Calculations on gallium substituting for beryllium (Ga_Be) in K2SrBe2F8 in R-3m (1 out of 8) with r2SCAN+D3(BJ) (remark: doubtful: differences from other cells or methods may come from unequal k-meshes, smearings or other settings) yield a maximum atom-resolved spin moment of 0.169 Bohr magnetons.

With DFT-HSE06, we obtain for the neutral iodine vacancy (V_I) (next to 1 Ge) in Cs2GeI4 in I4/mmm (supercell size: 35 atoms, reference: pure elements) (remark: doubtful: it includes the strain energy of another functional's geometry) an energy of formation of 2.24 eV.

Calculations on the (11-20) surface of WAlN2 in P3m1 (7.5 Å film) with optB86b-vdW yield an average DOS within approximately ±0.2 eV of the Fermi level of 0.206 states/eV per atom.

With DFT-PBEsol, we obtain for the (110) face of Zr3Te in P4/mmm (d_slab = 5.2 Å) a surface formation energy of 1.30 J/m².

Calculations on Sc2In3AlN6 in P31m with SCAN (remark: doubtful) yield a k (589 nm) of 0.253.

With DFT-r2SCAN, we obtain for the (100) face of double perovskite Sr2CuWO6 (d_slab = 8.0 Å) an average DOS within approximately ±0.2 eV of the Fermi level of 0.179 states/eV per atom, a spin polarisation near the Fermi level of -91.95 % and a maximum atom-resolved spin moment of 0.601 Bohr magnetons.

In experiments on NbSi2 (P6422), the volume is 14.60 Å³/atom (diffraction). With DFT-r2SCAN, we obtain for C40 NbSi2 in P6422 an atomic volume of 14.6 Å³ per atom.

With DFT-HSE06, we obtain for a neutral interstitial lithium atom (Li_i) in Tl2CrFeF6 in I4/mmm (cell size N_atoms = 30) (remark: doubtful: the moment doesn't fit the electron count, so bands are partly filled on this k-mesh) a computed maximum gap around the Fermi energy of 2.385 eV, a computed gap between the highest occupied and lowest unoccupied levels of 0.000 eV, a total spin moment m_s of the cell of 23.75 Bohr magnetons and a maximum atom-resolved spin moment of 3.746 Bohr magnetons.

With r2SCAN+D3(BJ), we obtain for niobium substituting for titanium (Nb_Ti) in HfTiSe3Te in P21/m (1 out of 4) an average DOS within approximately ±0.4 eV of the Fermi level of 0.392 states/eV per atom.

Calculations on the (110) surface of Pd5Sn in Cmme (6.8 Å film) with DFT-PBEsol yield a workfunction of 5.09 eV.

Calculations on Ca3LaY4C16 in I4mm with DFT-r2SCAN yield a computed band gap of 0.00 eV.

With DFT-r2SCAN, we obtain for the neutral phosphorus vacancy (V_P) (site 1 of 2) in Y8P3S4 in C2/m (cell size N_atoms = 30) a mean outward NN displacement Δr around the defect of 0.039 Å and a maximum host-atom displacement of 0.055 Å.

With DFT-PBEsol, we obtain for cadmium substituting for aluminum (Cd_Al) in BaAgAlH6 in F-43m (1 out of 4) an a-axis lattice constant of 7.716 Å, an average of the 6 shortest interatomic distances from the doping site of 2.024 Å and a per-atom volume change ΔV/V_0 of 1.992 %.

Calculations on the neutral iridium vacancy (V_Ir) (next to 10 Ir and 2 Nb) in NbIr7 in Fm-3m (cell size N_atoms = 32) with MGGAC yield an average DOS within approximately ±0.4 eV of the Fermi level of 0.754 states/eV per atom.

With PBE0, we obtain for S substituting for O (3-fold site) in CaH2PbO2Br2 in Cm (1 in 8) a computed maximum gap around the Fermi energy of 4.523 eV and a computed gap between the highest occupied and lowest unoccupied levels of 4.523 eV.

With SOGGA, we obtain for a neutral interstitial oxygen atom (O_i) in Nb4V2CN5 in P3m1 (cell size N_atoms = 48) an average DOS within approximately ±0.4 eV of the Fermi level of 0.354 states/eV per atom.